Within LDA, a 2D slab of SnTiSSe3 (uniaxial Δa/a_0 = -1%, with a the shortest lattice vector) is found to have an E_vac − E_F of 5.68 eV.
monoclinic VMoNb2O8 (space group Pm, #6) (under uniaxial strain of -1% in the [100] direction) was studied in PBEsol, where its magnetization M equals 0.14 Bohr magnetons per atom.
Within PBEsol, monoclinic PdPt3GeSi3 (space group Pm, #6) (at 16 GPa) is found to have a cell volume per atom of 14.1 Å^3/atom.
fluorite-type tin dioxide (space group Fm-3m, #225) (at the lattice parameters of ZrO2) was studied in PET-OMat-S (machine-learned potential), where its lowest zone-center optical phonon frequency (negative if imaginary) equals 300.6 cm⁻¹.
tetragonal ordered NaCl0.75Br0.25 (space group I4/mmm, #139) (-0.75% biaxial strain parallel to (100)) was studied in PBE, where its computed E_gap equals 4.75 eV.
Within CHGNet 0.3.0 (machine-learned potential), a 2D slab of molybdenum diselenide (MoSe2) (isotropic in-plane strain of +1%) is found to have a lowest zone-center optical phonon frequency (negative if imaginary) of 117.1 cm⁻¹.
Within PBE+D3(BJ), trigonal Sn3S5Se (space group P3m1, #156) (biaxially strained by -2.25% in the (0001) plane, cell otherwise fixed) is found to have an avg. NN distance r_NN of 2.577 Å, a shortest bond length from S to its first coordination sphere of 2.565 Å and a longest S–neighbour distance in the first coordination sphere of 2.569 Å.
Within MS2, Ti5C2N3 (space group R-3m) (-3% biaxial strain in the (0001) plane, other dimensions held) is found to have a near-Fermi-level density of states (DOS, window half-width ≈ 0.2 eV) of 0.292 states/eV per atom, a strain energy per atom of 42.51 meV per atom and an average in-plane stress (tensile positive) of -23.87 GPa.
tetragonal SnNi2Sc2 (space group P4/mbm, #127) was studied in PBE, where its magnetization M equals 0.00 Bohr magnetons per atom.
bcc iron (space group Im-3m, #229) was studied in PBE, where its Debye temperature from elastic wave velocities equals 487.6 K. As measured, it has a Debye temperature of 467 K (α, bcc).
Within PBE, trigonal Pd2CoSb (space group P-3m1, #164) is found to have a lattice parameter a of 4.349 Å and a cell parameter along the c axis of 8.211 Å.
Within r2SCAN, tetragonal Ba2SbVO6 (space group I4/mmm, #139) is found to have a magnetization M of 0.00 Bohr magnetons per atom.
orthorhombic GeSi2O6 (space group C222, #21) (at the lattice parameters of SnSi2O6) was studied in PBE0@PBE, where its computed E_gap equals 6.13 eV.
Within PBE, rhombohedral NbWCSi (space group R3m, #160) is found to have a cell volume per atom of 13.7 Å^3/atom.
Within PBEsol, Li2VNbO6 (space group Amm2) (on the lattice of Li2TaNbO6) (remark: doubtful) is found to have a directionally averaged hole effective mass (harmonic mean) of 3.334 m0.
trigonal sulfur (S) (space group P3_121, #152) was studied in MS2 (remark: without LO-TO splitting), where its top zone-centre optical mode equals 498 cm⁻¹. When S (Fddd) is measured, the highest zone-centre phonon is 477 cm⁻¹ (the highest of the modes with A_g symmetry, below 20 K, by vibrational spectroscopy).